Calculated properties

* Al3CoLu2 (P63/mmc): r²SCAN largest local moment 1.11 μB, volume magnetization μ0M 0.00 T, abs((N_↑ − N_↓)/(N_↑ + N_↓)) at EF 0.0 %, FM stabilisation energy against the most favourable competing order -21 meV per magnetic atom
* Sr2Co2O5 (Pmmm): r2SCAN+U largest local moment 2.75 μB, volume magnetization μ0M 0.00 T; vs lab value: SrCoO2.5 (Ima2): ordered moment 3.12 μB (for Co, give or take 0.13, the larger of two, on the octahedral site, at 10 K, by neutron diffraction, on a powder)